DFT (r2SCAN) gives hexagonal Co2MoVSb4 (space group P-6m2) (remark: doubtful: it includes the strain energy of another functional's geometry) a formation enthalpy of 0.08 eV/atom.
SevenNet-0 (machine-learned potential) predicts that trigonal Sr2CaO3 (space group P-3m1) ((0001)-plane biaxial strain: +2.4%, cell clamped out of plane) (remark: without LO-TO splitting) has a highest-frequency Γ mode without LO–TO splitting of 398 cm-1.
MACE-MPA-0 (machine-learned potential) predicts that cubic NbO (space group Pm-3m) (ε_biax = +2% in the (001) plane) (remark: without LO-TO splitting) has a highest-frequency Γ mode without LO–TO splitting of 463 cm-1.
PBE+D3 predicts that trigonal Cd4Hg2SSe5 (space group P3m1) has a volume per atom of 28.6 Å^3/atom.
PBEsol0 gives GaAl2AsSb2 (space group Imm2) a theoretical band gap of 1.89 eV.
LAK predicts that B2 CoAl (space group Pm-3m) has a volume per atom of 11.6 Å^3/atom.
vdW-DF predicts that PbSnTe2 (space group P4/mmm) has a theoretical lowest direct band-gap energy E_dir of 0.486 eV.
DFT-PBEsol predicts that monoclinic ordered Mg0.4Zn0.6O (space group Cm) (ε_biax = -1.2% in the (001) plane) has a conduction-band effective mass of 0.24 mₑ.
SCAN predicts that rhombohedral Cr2Se3 (space group R-3) (uniaxial strain ε = +2.25% along [0001]) has a net magnetization of 0.00 μ_B/atom.
rSCAN predicts that rutile-type RuO2 (under an applied pressure of 3 GPa) has a density of electronic states g(E) within roughly 0.2 eV on either side of the Fermi level of 0.496 states/eV per atom.
MACE-MPA-0+D3(BJ) (machine-learned potential) gives monoclinic Sc2GeSiO7 (space group Cm) (ε_biax = +3% in the (001) plane) a volume per atom of 12.5 Å^3/atom.
DFT (r2SCAN) predicts that Na4RuPtSb4 (space group C2/m) (+0.75% uniaxial strain along [010]) has a unit cell dimension b of 6.297 Å, a c-axis lattice parameter of 5.725 Å, a D_calc of 5.737 g/cm^3, an avg. NN distance rNN of 2.834 Å, a min. Ru–1NN distance of 2.641 Å and a longest Ru–X distance (X = first-shell neighbor) of 3.058 Å.
rev-vdW-DF2 gives monoclinic ordered GeS0.25Se0.5Te0.25 (space group Pm) (uniaxial strain ε = +1.5% along [001]) a volume per atom of 24.4 Å^3/atom.
DFT (r2SCAN) predicts that W4FeNiB4 (space group C2/m) (remark: doubtful: it includes the strain energy of another functional's geometry) has a formation enthalpy of -0.39 eV/atom.
DFT-PBEsol gives a sheet of Pb2SSe (-0.75% biaxial strain in its plane) (remark: doubtful) a CBM depth below vacuum of 3.10 eV.
DFT-PBE predicts that trigonal SrCeO3 (space group P3m1) (ε_biax = -2% in the (0001) plane) has a total (electronic + ionic) dielectric constant of 24.1.
DFT-PBEsol gives orthorhombic ScBa2Ni3O7 (space group Pmmm) (under an applied pressure of 8 GPa) a density of electronic states g(E) within roughly 0.4 eV on either side of the Fermi level of 0.537 states/eV per atom, a spin polarization near the Fermi level of -22.76 % and a largest local spin magnetic moment μ_spin of 0.388 Bohr magnetons.
rVV10 predicts that TiPtSe4 (space group P2/m) (remark: without LO-TO splitting) has a highest-frequency Γ mode without LO–TO splitting of 239 cm-1.
PW91 gives cubic GeSe a B0 of 59 GPa. In the lab, GeSe (Pnma) shows a bulk modulus of 37.9 GPa.
DFT-PBE gives NiAs-type TiAs a volume per atom of 18.1 Å^3/atom.
DFT-PBEsol gives RhPtCuAl (space group F-43m) a density of electronic states g(E) within roughly 0.2 eV on either side of the Fermi level of 0.689 states/eV per atom and a Fermi-surface average of vF of 3.998 10⁵ m/s.
DFT-PBEsol predicts that beta-Li3PO4 (space group Pmn21) has a total (electronic + ionic) dielectric constant of 5.5.
MACE-MPA-0 (machine-learned potential) gives trigonal ordered ReS1.5Te0.5 (space group P3m1) (remark: doubtful: it includes the strain energy of another functional's geometry) a formation enthalpy of -0.14 eV/atom.
AM05 gives tetragonal CrNbN2 (space group P4/mmm) (without spin polarization) a density of electronic states g(E) within roughly 0.4 eV on either side of the Fermi level of 0.988 states/eV per atom.
DFT-PBEsol gives monoclinic GeSi2N4 (space group Cc) (ε_biax = -0.75% in the (001) plane) a volume per atom of 10.0 Å^3/atom.
DFT (r2SCAN) gives a sheet of WVS4 a theoretical band gap of 0.00 eV.
r2SCAN+rVV10 predicts that cubic MgMn2S4 (space group Fd-3m) has a density of electronic states g(E) within roughly 0.4 eV on either side of the Fermi level of 0.711 states/eV per atom, a spin polarization near the Fermi level of -27.26 % and a largest local spin magnetic moment μ_spin of 2.600 Bohr magnetons.
MACE-MPA-0 (machine-learned potential) predicts that tetragonal SrMnPbBi (space group I4/mmm) (remark: not the ground state; without LO-TO splitting) has a highest-frequency Γ mode without LO–TO splitting of 152 cm-1.
DFT (r2SCAN) gives Pd2Se3S (space group P21) a density of electronic states g(E) within roughly 0.4 eV on either side of the Fermi level of 0.218 states/eV per atom.
optB88-vdW gives tetragonal SrPbZr2O6 (space group P4/mmm) a theoretical band gap of 2.97 eV.
DFT-PBE gives hexagonal Hf2S (space group P63/mmc) (under an applied pressure of 8 GPa) a unit-cell edge length a of 3.311 Å, a c-axis lattice parameter of 11.65 Å, a D_calc of 11.68 g/cm^3, an avg. NN distance rNN of 2.585 Å, a min. Hf–1NN distance of 2.585 Å and a longest Hf–X distance (X = first-shell neighbor) of 2.585 Å. Measurements on Hf2S (P63/mmc) at ambient pressure find a = 3.37, c = 11.79 Å (X-ray diffraction) and a density of 11 g/cm³ (x-ray).
LAK predicts that orthorhombic HgMnTe2 (space group Pmmm) has a density of electronic states g(E) within roughly 0.4 eV on either side of the Fermi level of 0.274 states/eV per atom and a largest local spin magnetic moment μ_spin of 4.334 Bohr magnetons.